Calculated properties

Crystal  Symmetry  Case  Method  Calculated band gap [eV]  experimental value
Ga2TeSe  Ima2  +3% biaxial strain in the (001) plane  DFT-HSE06  0.68  GaTe0.5Se0.5 (alloy, monoclinic, C2/m): band gap 1.8 eV (nanostructure, photoluminescence)
GaNF  C2/m  -  sX-LDA  2.72  -
Ag2 In1 Ni3  C2, No. 5  external pressure of 5 GPa  DFT-HSE06  0.00  -
cubic NaTaO3  Pm-3m  -  DFT-r2SCAN  2.81  NaTaO3 (phase not stated): band gap 4.0 eV (powder, NiO-loaded photocatalyst)